Calculated properties

| compound | space group | case | theory | remark | mean atomic volume [Å^3/atom] | lab value |
|---|---|---|---|---|---|---|
| C$_6$H$_{18}$BGaO | #14 | at p = 2 GPa | PET-OMAD-S+D3(BJ) (machine-learned potential) | - | 7.1 | C6H18BGaO (P21/c) at ambient pressure: volume 9.26 Å³/atom (190 K, diffraction) |
| NaSrSnBiO6 | F-43m | - | MS0 | - | 13.9 | - |
| zirconium iron sulfide (ZrFeS$_2$) | #51 | - | SevenNet-l3i5 (machine-learned potential) | not the ground state | 17.0 | - |
| rubidium potassium gold antimonide (Rb$_3$K$_2$AuSb$_2$) | #166 | - | DFT-r2SCAN | - | 38.8 | - |